cubic Cs₂YAgBr₆ in Fm3̄m, #225 | PBEsol | enthalpy of formation -1.71 eV per atom
tetragonal platinum (Pt) in I4/mmm, #139 | HISS | N(E) within ~0.2 eV of EF 0.810 states/eV per atom | avg. Fermi velocity vF 8.733 10⁵ m/s
BeCd3Se2Te2 in Pmm2 | r²SCAN | enthalpy of formation -0.60 eV per atom
tetragonal ordered Sr₀.₈Ba₀.₂O in I4/mmm, #139 | PBEsol | enthalpy of formation -2.74 eV per atom
tetragonal Rb₂HgGeSe₄ in I4̄2m, #121, biaxial ε∥ = -1%, (100) plane | PBEsol | strain energy 1.003 meV per atom | mean in-plane stress σ∥ (positive = tensile) -0.563 GPa
cubic antiperovskite Ca₃SnO, biaxial ε∥ = +1.5%, (111) plane | B1WC | calculated bandgap 0.61 eV
Ba6Se3TeS2 in C2/m | HSE06 | average nearest-neighbor distance around Te (CN = 6) 3.416 Å | average nearest-neighbor distance around S (CN = 6) 3.268 Å
LuHfZr2 in Cmmm | optB86b-vdW | volume per atom 23.3 Å3/atom
tetragonal ordered Mg₀.₂₅Zn₀.₇₅O in P4̄m2, #115 | PET-OMAD-S (machine-learned potential) | volume per atom 11.8 Å3/atom
tetragonal YCo₂Ge₂ in I4/mmm, #139, +3% biaxial strain parallel to (001), zero out-of-plane strain | PBEsol (remark: without LO-TO splitting) | highest optical phonon frequency at Γ 278 cm-1
rhombohedral perovskite potassium niobium oxide, uniaxial [112̄0] strain of +4.5% | PBEsol | volume per atom 13.2 Å3/atom [measured: unstrained KNbO3 (P4mm): volume = 12.98 Å³/atom (diffraction)]
tetragonal Ti₃MoCuNi in I4/mmm, #139, biaxial ε∥ = -1%, (110) plane | PBEsol | volume per atom 14.0 Å3/atom
tetragonal BaCaMg in I4mm, #107, biaxial ε∥ = +2%, (110) plane | MS1 | volume per atom 44.1 Å3/atom
tetragonal Y₂BiO₂ in I4/mmm, #139 | HSE06 (remark: without LO-TO splitting) | highest optical phonon frequency at Γ 540 cm-1
monoclinic SnF₃ in C2/m, #12 | HSE06+D3 | lowest Γ-point phonon frequency excluding acoustic modes (imaginary reported as negative) 53.45 cm-1
tetragonal Sr₂Ca₂As₂S in I4/mmm, #139 | r²SCAN-L | enthalpy of formation -1.45 eV per atom